Computed values

Crystal  Symmetry  Case  Method  Remark  Result  measured
BaGaGeSb3  P21/m  -  MS2  -  density of states within about 0.4 eV of the Fermi level 0.199 states/eV per atom  -
tetragonal ZnV2O4  I4_1/amd  -  r2SCAN  not the ground state  density of states within about 0.4 eV of the Fermi level 0.510 states/eV per atom; spin polarisation near the Fermi level 99.71 %; largest spin moment on one atom 1.641 μB  ordered moment 0.65 μB (for V, 1.8 K, neutron powder diffraction)
HfPtNi4  F-43m  -  PBEsol+SOC  -  density of states within about 0.4 eV of the Fermi level 1.113 states/eV per atom  -
tetragonal LaTa2Ir2  I4/mmm  Au incorporated on the Ir sublattice (AuIr), 1 in every 10 substituted  sX-LDA  -  density of states within about 0.4 eV of the Fermi level 0.609 states/eV per atom  -
tetragonal Au5Ag  P4/mmm  Cu incorporated on the Ag sublattice (CuAg), 1 in every 4 substituted  HSE06  -  density of states within about 0.4 eV of the Fermi level 0.238 states/eV per atom  -
Fe2ZnAl  I4/mmm  Sn substituting for Zn, 1 in 9  r2SCAN  -  density of states within about 0.4 eV of the Fermi level 0.584 states/eV per atom; spin polarisation near the Fermi level -41.90 %; net spin moment of the cell 42.49 μB; largest spin moment on one atom 2.544 μB  -
monoclinic Ni5Al2Ge  C2/m  Zn incorporated on the Al sublattice (ZnAl), 1 in every 8 substituted  LDA  doubtful: the average over energy may be far from the value at the Fermi level itself, and can even change the other way  density of states within about 0.4 eV of the Fermi level 0.581 states/eV per atom  -
cubic Ba3Pt4Sn4  I-43m  Sb incorporated on the Sn sublattice (SbSn), x_Sb = 25%  optB88-vdW  -  density of states within about 0.4 eV of the Fermi level 0.550 states/eV per atom  -